Sc4CoPd2Zn (R-3m) by HSE06 => bulk modulus 106 GPa
TiNbMo6 (P4/mmm) by MACE-MPA-0 (machine-learned potential) => C44 67.78 GPa, VRH Poisson's ratio 0.340, longitudinal acoustic velocity (polycrystalline average) 6.520 km/s, transverse wave speed cT in a polycrystalline solid 3.208 km/s, θD from elastic constants 425.0 K
orthorhombic MgHg4S4Se (Imm2) by PBEsol => crystallographic density Dx 6.725 g/cm^3, mean NN distance 2.532 Å, cell parameter a 4.183 Å, length of lattice vector b 4.186 Å, cell parameter along the c axis 29.16 Å, average distance from the Hg site to its 4 nearest neighbors 2.575 Å
ReRuFeAl (F-43m), on the lattice of MnRuFeAl by PBEsol+DMFT => maximum long-time d-shell magnetic moment in the paramagnetic phase 1.230 μ_B, largest instantaneous d-shell magnetic moment 1.962 μ_B, mass enhancement factor 2.465
Ru3Ni (P4/mmm) by r2SCAN => DOS within ~0.2 eV of EF 1.315 states/eV per atom, mean Fermi speed 3.975 10⁵ m/s
rhombohedral NbW4S9Te (R3m) by GFN1-xTB (tight binding) => calculated band-gap energy 0.00 eV
cubic Sr4Ga6O12S (I-43m), +2.25% biaxial strain in the (001) plane by PET-OMat-S (machine-learned potential) => V/N 19.3 Å3/atom
tetragonal Mn2Ga5 (P4/mbm) by LDA => net magnetic moment μ 0.54 Bohr magnetons per atom; vs experiment: saturation moment per atom 0.3871 μB (magnetisation measurement)
monoclinic La3CuO6 (P2/m) by SevenNet-0+D3(BJ) (machine-learned potential) => bulk modulus 115 GPa
monoclinic HfMnO4 (P21/c) by HSE06 => net magnetic moment μ 0.00 Bohr magnetons per atom
ZrVSnSe6 (P3m1) by HSE12 => largest atomic spin magnetic moment 1.476 μ_B
Cu5PtNi2 (I4/mmm) by r2SCAN => V/N 11.7 Å3/atom
tetragonal Li4SnS4 (I-42m) by HSE06 => calculated band-gap energy 3.91 eV; vs experiment: Li4SnS4 (orthorhombic, Pnma): band gap 3.54 eV
SnZn3 (Pm-3m), on the lattice of SnNi3 by OFR2 => DOS within ~0.2 eV of EF 0.224 states/eV per atom, mean Fermi speed 17.36 10⁵ m/s
rhombohedral Mg5SSeTe3 (R3m) by HSE06 => calculated band-gap energy 2.52 eV
cubic GaPbBi2 (Fm-3m), on the lattice of GaSnBi2 by LDA (VWN) (remark: doubtful) => DOS within ~0.2 eV of EF 0.656 states/eV per atom, mean Fermi speed 9.420 10⁵ m/s
orthorhombic NbFePd4 (Cmmm) by PBEsol+DMFT => maximum long-time d-shell magnetic moment in the paramagnetic phase 1.987 μ_B, largest instantaneous d-shell magnetic moment 2.437 μ_B
rhombohedral Sc4Ru2NiGa (R-3m) by HSE06 => calculated band-gap energy 0.00 eV
tetragonal Cd8Ge (I4/mmm) by PBEsol (remark: without LO-TO splitting) => ω_max(Γ) 112 cm-1
hexagonal Hf2ScN (P63/mmc) by MACE-MPA-0 (machine-learned potential) => lowest zone-centre optic mode frequency (negative when imaginary) 34.69 cm-1
tetragonal TaVIr2 (P4/mmm), P4/mmm order with 100% unlike pairs by SevenNet-l3i5 (machine-learned potential) => E − E(P4/mmm order, 0% unlike pairs) -56.39 meV atom⁻¹
3R-Nb2CS2 by LDA => DOS within ~0.2 eV of EF 0.321 states/eV per atom
orthorhombic Pt2Al (Pnma) by rSCAN => calculated band-gap energy 0.00 eV
tetragonal GdCoGe3 (I4mm) by r2SCAN => calculated band-gap energy 0.00 eV
La2CoPtGa4Al8 (I4/mmm) by r2SCAN+rVV10 => E_f -0.67 eV atom⁻¹
tetragonal Ta3NbMo2 (P4/mmm) by rSCAN => DOS within ~0.4 eV of EF 0.947 states/eV per atom
RbKS (Pnma) by PBEsol => V/N 31.5 Å3/atom
cubic IrCoZnGa (F-43m) by PBEsol (remark: without LO-TO splitting) => ω_max(Γ) 231 cm-1
Al2TeSe (P-3m1) by HSE12s => calculated band-gap energy 1.54 eV
trigonal LiHf2Cl6 (P-31m), at 1.5 GPa by BLYP => V/N 22.2 Å3/atom
Sc2AlSb (Cmcm), on the lattice of Sc2SnSb by r2SCAN => bulk modulus 56 GPa
orthorhombic Co7Ag (Fmm2) by PBEsol => V/N 11.1 Å3/atom